{"compound": "LiSn2Cl5", "space_group": "P1", "method": "PBEsol", "calculated direct gap E_g,dir [eV]": 2.631}
{"compound": "MgC2", "space_group": "C2/m", "method": "DD-PBE0", "calculated direct gap E_g,dir [eV]": 5.369}
{"compound": "tetragonal MgCd2HgS4", "space_group": "I-42m", "system": "under uniaxial strain of +0.8% in the [100] direction", "method": "PBEsol", "calculated direct gap E_g,dir [eV]": 1.113}
{"compound": "hexagonal AlB2P3", "space_group": "P6_3mc", "method": "sX-LDA", "calculated direct gap E_g,dir [eV]": 1.559}
{"compound": "tetragonal LuScH4F2", "space_group": "I4/mmm", "method": "r²SCAN+rVV10", "calculated direct gap E_g,dir [eV]": 2.808}
{"compound": "SeF6", "space_group": "Im-3m", "system": "at 6 GPa", "method": "MN15-L", "calculated direct gap E_g,dir [eV]": 6.310}
{"compound": "tetragonal FeGaAl", "space_group": "I4mm", "system": "4 GPa", "method": "PBE0", "calculated direct gap E_g,dir [eV]": 2.161}
{"compound": "h-BN", "space_group": "P63/mmc", "method": "HSE06", "calculated direct gap E_g,dir [eV]": 4.817, "expt.": "BN (hexagonal (h-BN), P63/mmc): smallest direct gap = 6.45 eV (film, doped, 300 K, photocurrent excitation spectroscopy)"}
{"compound": "cubic Pb3ZnTe4", "space_group": "P-43m", "method": "PBE0", "calculated direct gap E_g,dir [eV]": 1.971}
{"compound": "Ba2Y2O5", "space_group": "P21/c", "method": "r2SCAN", "remark": "doubtful: the cell's symmetry or starting geometry may have kept it from a lower structure", "calculated direct gap E_g,dir [eV]": 3.302}
{"compound": "Be6CdHgS8", "space_group": "F-43m", "method": "PBEsol", "calculated direct gap E_g,dir [eV]": 2.450}
{"compound": "triclinic Ba2Se3", "space_group": "P-1", "method": "r2SCAN", "calculated direct gap E_g,dir [eV]": 1.647}
{"compound": "tetragonal CuHg2AlSe4", "space_group": "I-42m", "method": "GW (G0W0 from HSE06)", "calculated direct gap E_g,dir [eV]": 0.836}
{"compound": "orthorhombic CS2 (carbon disulfide)", "space_group": "Pbcn", "method": "DD-r²SCANH+SOC", "calculated direct gap E_g,dir [eV]": 5.727}
{"compound": "ReO3-type tungsten trioxide", "method": "HSE06", "calculated direct gap E_g,dir [eV]": 2.815, "expt.": "WO3 (P21/c): smallest direct gap = 3.5 eV (direct optical gap, photoelectrochemical)"}
{"compound": "rhombohedral HgZn2S2Se", "space_group": "R3m", "method": "HSE06", "calculated direct gap E_g,dir [eV]": 1.040}
{"compound": "tetragonal Zr2N2O", "space_group": "I4/mmm", "system": "(100) biaxial strain, ε_∥ = +3%, ε_⊥ = 0", "method": "evGW0@r²SCAN", "calculated direct gap E_g,dir [eV]": 3.122}
{"compound": "CsMg3ZnPAs2", "space_group": "Pmm2", "system": "-1.5% biaxial strain in the (010) plane, other dimensions held", "method": "GW (G0W0 from r²SCAN)", "calculated direct gap E_g,dir [eV]": 1.857, "median of the optical transition energies [eV]": 5.044}
{"compound": "orthorhombic YBO2Se", "space_group": "Cmc2_1", "method": "HSE06", "calculated direct gap E_g,dir [eV]": 3.884}
{"compound": "monoclinic AuCl3 (gold(III) chloride)", "space_group": "P2_1/c", "method": "r²SCAN+rVV10", "calculated direct gap E_g,dir [eV]": 1.486}
{"compound": "3C-silicon carbide", "system": "(111) biaxial strain, ε = -1%", "method": "GW (G0W0 from PBE)", "calculated direct gap E_g,dir [eV]": 5.570, "expt.": "unstrained SiC (3C, F-43m): smallest direct gap = 6.0 eV (298 K)"}
{"compound": "trigonal Zr2TiS2Se4", "space_group": "P3m1", "system": "(0001) biaxial strain, ε = -1%", "method": "HSE06+D3(BJ)", "calculated direct gap E_g,dir [eV]": 0.766}
{"compound": "Ag2TaPO6", "space_group": "C2/m", "method": "PBEsol", "calculated direct gap E_g,dir [eV]": 2.118}
{"compound": "orthorhombic MoSe3 (molybdenum triselenide)", "space_group": "Pnma", "method": "HSE06", "calculated direct gap E_g,dir [eV]": 0.595}